Calculated properties

According to HSE06+D3(BJ), monoclinic C<sub>6</sub>HF<sub>5</sub>O (space group Cc) (uniaxial strain ∥ [100]: -2%) (remark: doubtful: the cell isn't fully relaxed) has a V/N of 11.8 Å³/atom. In the lab, unstrained C6HF5O (Cc) shows a volume of 12.02 Å³/atom (292 K, diffraction).
According to r²SCAN, Ti2CrCN2 (space group Fmm2) has a V/N of 9.5 Å³/atom.
At the GGA-PBEsol level, tetragonal AlMn<sub>2</sub>V<sub>3</sub> (space group P4/mmm) shows a V/N of 12.3 Å³/atom.
According to HISS+SOC, monoclinic Sn<sub>4</sub>Si<sub>9</sub>C (space group Cm) (uniaxial strain ∥ [001]: -1.6%) has a V/N of 21.1 Å³/atom.
At the GGA-PBEsol level, cubic Zn<sub>7</sub>Ni (space group Fm-3m) (-1.2% isotropic strain within the (111) plane) shows a V/N of 12.9 Å³/atom.
At the GGA-PBEsol level, TiCo2NiSi5 (space group P3m1) shows a V/N of 13.1 Å³/atom.
According to HSE, Ca3PbSe4 (space group I4/mmm) has a V/N of 27.2 Å³/atom.
At the SevenNet-l3i5 (machine-learned potential) level, VIrCoGa (space group F-43m) shows a V/N of 13.2 Å³/atom.